* LaFeAl2O6 (#146): DFT-HSE06 (remark: not the ground state) theoretical widest DOS gap near the Fermi level E_F 3.640 eV, theoretical gap between the highest occupied and lowest unoccupied levels 3.640 eV, largest atomic spin magnetic moment 4.153 μ_B
* NiBi2PtO6 (#146), neutral O vacancy (2-fold site), 30-atom cell: DFT-HSE06 theoretical widest DOS gap near the Fermi level E_F 2.263 eV, theoretical gap between the highest occupied and lowest unoccupied levels 2.263 eV, total spin magnetic moment of the cell 6 μ_B, largest atomic spin magnetic moment 1.729 μ_B
* CuTiO3 (#2), N replacing O (site 3 of 3), 1 in 18: DFT-HSE06 (remark: doubtful) theoretical widest DOS gap near the Fermi level E_F 1.725 eV
* Ba2InSbO6 (Fm-3m): SCAN+rVV10 theoretical widest DOS gap near the Fermi level E_F 1.601 eV, theoretical gap between the highest occupied and lowest unoccupied levels 1.601 eV
* Cd4SSe2Te (Amm2), O substituting for S, 1 in 4: DFT-HSE06 theoretical widest DOS gap near the Fermi level E_F 0.603 eV, theoretical gap between the highest occupied and lowest unoccupied levels 0.603 eV
* Gd2Ti2O7 (#227): M05-2X theoretical widest DOS gap near the Fermi level E_F 7.959 eV, theoretical gap between the highest occupied and lowest unoccupied levels 7.959 eV, largest atomic spin magnetic moment 6.975 μ_B [expt.: band gap 3.5 eV (cubic pyrochlore), ordered moment 7 μB (pyrochlore, polycrystal, for Gd, 0.8 K, on the ordered three quarters of Gd spins, intermediate phase, 160Gd-enriched, polarised neutron diffraction)]
* RbAuI4O12 (#5), Mo replacing I (site 1 of 2), 1 in 8: DFT-r2SCAN theoretical widest DOS gap near the Fermi level E_F 1.679 eV, theoretical gap between the highest occupied and lowest unoccupied levels 0.585 eV [expt.: undoped RbAuI4O12 (C2): band gap 2.5 eV]
* Be4SeTe3 (#115), S replacing Te (site 1 of 2), 1 in 24: TPSSh theoretical widest DOS gap near the Fermi level E_F 2.537 eV, theoretical gap between the highest occupied and lowest unoccupied levels 2.537 eV